Compound & Space group & Method & Atomic volume [A^3/atom] & experiment \\
\hline
Ba2Pb & Pnma & PBEsol & 43 & - \\
Te$_{3}$Zr & #11 & r2SCAN+D3(BJ) & 29 & volume = 28.95 Å³/atom (293 K, diffraction) \\
PtS$_{6}$Sn$_{2}$ & #12 & PET-OMat-S+D3(BJ) (machine-learned potential) & 21 & - \\
BaNiPb$_{6}$PtSr & #38 & PET-OMat-S (machine-learned potential) & 30 & - \\
Ti4CoCu3 & I4mm & PBEsol & 14 & - \\
AlFe$_{2}$Ti$_{3}$ & #123 & SevenNet-0 (machine-learned potential) & 14 & - \\
AgAu$_{2}$Zn$_{4}$ & #166 & MACE-MPA-0 (machine-learned potential) & 17 & - \\
AsCa$_{2}$MgSb & #36 & PET-OMat-S (machine-learned potential) & 28 & - \\